tetragonal GaNi2Pd (P4/mmm, #123), under biaxial strain of -1.6% in the (110) plane
functional: r2SCAN
lattice constant a: 3.647 Å
lattice constant c: 3.651 Å
density: 10.04 g/cm³
mean distance to the nearest neighbour: 2.539 Å
shortest distance from Ga to its first shell of neighbours: 2.539 Å
longest distance from Ga to its first shell of neighbours: 2.617 Å

ZrCu2Ni2Ga (Imm2), -1% biaxial strain in the (001) plane
functional: HSE12
volume: 13 Å³/atom

rhombohedral Cd3Mg2Te5 (R3m, #160), -3% equibiaxial strain in (10-10), other strain components zero
functional: HSE06
calculated smallest direct gap: 2.116 eV
energy relative to the unstrained cell: 18.13 meV/atom
mean in-plane stress, positive in tension: -2.961 GPa
expt.: Cd0.6Mg0.4Te (alloy, F-43m): band gap = 2.35 eV (film, 5 K)

tetragonal Ni2B (I4/mcm, #140), external pressure of 3 GPa
functional: PBEsol
remark: without LO-TO splitting
highest zone-center phonon: 510 cm-1

MgCd3S3Se (Cm)
functional: vdW-DF-C09
calculated band gap: 1.3 eV

tetragonal Zr2N (I4_1/amd, #141), under biaxial strain of +4.5% in the (001) plane
functional: HSEsol
remark: without LO-TO splitting
highest zone-center phonon: 578 cm-1

L12 Pt3Ag (Pm-3m), +2.4% biaxial strain in the (001) plane
functional: EAM (force field)
energy relative to the unstrained cell: 10.51 meV/atom
mean in-plane stress, positive in tension: 4.293 GPa

orthorhombic CdNa2KH5 (Immm, #71), in the KNa2MgH5 lattice
functional: HSE06
calculated band gap: 1.9 eV

cubic PtTl2Cl6 (Fm-3m, #225)
functional: PET-OMat-S (machine-learned potential)
volume: 29 Å³/atom
expt.: volume = 25.79 Å³/atom (diffraction)

orthorhombic Li4NaCsAsP (Pmm2, #25)
functional: HSE06
lowest optical phonon at the zone centre (negative if imaginary): 56.68 cm⁻¹

hexagonal CuTaGe (P6_3/mmc, #194)
functional: LDA
density of states within about 0.2 eV of the Fermi level: 0.662 states/eV per atom

monoclinic AuRh3Ti2 (P2/m, #10)
functional: HISS
remark: doubtful: the cell and its end members may not have kept one structure
energy of mixing from TiRh2 and TiAu2 in the Cmmm structure: 16.15 meV/atom

orthorhombic Al4AsP3 (Pmm2, #25)
functional: rSCAN
remark: doubtful: it includes the strain energy of another functional's geometry
formation energy: -0.7 eV/atom

B2Ga2Al3P7 (R3m)
functional: PBEsol
calculated smallest direct gap: 0.970 eV

KCO3 (R-3c)
functional: SevenNet-l3i5 (machine-learned potential)
shear modulus (Hill average): 7.00 GPa
Young's modulus (Hill average): 18.28 GPa
elastic constant C11: 25.68 GPa
elastic constant C12: 10.27 GPa
elastic constant C13: 11.86 GPa
elastic constant C33: 22.02 GPa

cubic PtNa2F6 (Fm-3m, #225)
functional: HSE12s
calculated smallest direct gap: 5.432 eV

orthorhombic Cu2Nb (Immm, #71), in the NbPd2 lattice
functional: PBEsol
resistivity at 300 K: 41 μΩ cm

BaSrCa2O2Te2 (P3m1)
functional: LDA
mean electronic relative permittivity: 4.753
long-wavelength refractive index (mean over directions): 2.180
birefringence (extraordinary less ordinary index): -0.035

trigonal VInCaF6 (P312, #149), -0.75% uniaxial deformation along [0001]
functional: r2SCAN
largest spin moment on one atom: 1.650 μB

tetragonal LiAuPtTi (I-4m2, #119)
functional: HSE06
calculated band gap: 0.0 eV

ZrPd3Au2 (Cmmm), -1% biaxial strain in the (001) plane
functional: HSE06
calculated band gap: 0.0 eV

orthorhombic W3Mo2C5 (Amm2, #38)
functional: HSEsol+SOC
calculated band gap: 0.0 eV

In2AlNP2 (P3m1)
functional: PET-MAD-S 1.6 (machine-learned potential)
shear modulus (Hill average): 39.70 GPa
Young's modulus (Hill average): 103.3 GPa
elastic constant C11: 148.1 GPa
elastic constant C12: 55.32 GPa
elastic constant C13: 49.68 GPa
elastic constant C33: 177.1 GPa

tetragonal NiLaGe (I4_1md, #109)
functional: r2SCAN
resistivity from phonons at 300 K (in the basal plane): 94.48 μΩ cm
resistivity from phonons at 300 K (along c): 140.4 μΩ cm
electron-phonon coupling constant λ: 0.608
electrons' mean free path at 300 K: 2.548 nm

tetragonal HgRuMo (I4mm, #107)
functional: HSE06
elastic Debye temperature: 320.4 K

CsLiCuAgBr4 (C2)
functional: HSE06
calculated band gap: 3.6 eV

tetragonal Ru4Nb5Hf3 (I4/mmm, #139), -1% uniaxial deformation along [001]
functional: r2SCAN
lowest optical phonon at the zone centre (negative if imaginary): 77.77 cm⁻¹

monoclinic InAlCd4Sr2Si2 (C2, #5)
functional: PET-MAD-S 1.6 (machine-learned potential)
remark: without LO-TO splitting
highest zone-center phonon: 316 cm-1

tetragonal Bi3S3O2 (I4/mmm, #139), -1.5% uniaxial deformation along [100]
functional: PET-OMAD-S+D3(BJ) (machine-learned potential)
remark: without LO-TO splitting
highest zone-center phonon: 527 cm-1

tetragonal K2TeO4 (I4/mmm, #139)
functional: PBEsol
electron effective mass: 0.64 m_e

fluorite CdF2, -0.75% uniaxial deformation along [111]
functional: PBEsol+D3
calculated band gap: 3.0 eV
expt.: unstrained CdF2 (Fm-3m): band gap = 8.0 eV (approximate)

hexagonal AgZrIn (P6_3/mmc, #194), in the MgZrAg lattice
functional: PBEsol
resistivity times mean free path, ρλ (along c): 5.074 10⁻¹⁶ Ω m²